hcp scandium in P63/mmc, hexagonal
functional: GGA-PBE
volume: 24.7 Å³ per atom
experimental value: volume 24.97 Å³/atom (diffraction)